| Crystal | System | Functional | Remark | ω$_{max}$(Γ) [cm-1] | experiment |
|---|---|---|---|---|---|
| zincblende SZn | (001)-plane biaxial strain: +2.4%, cell clamped out of plane | Stillinger-Weber (force field) | without LO-TO splitting | 454 | unstrained SZn (F-43m): highest zone-centre phonon = 278 cm⁻¹ (at 16 K, by Raman scattering) |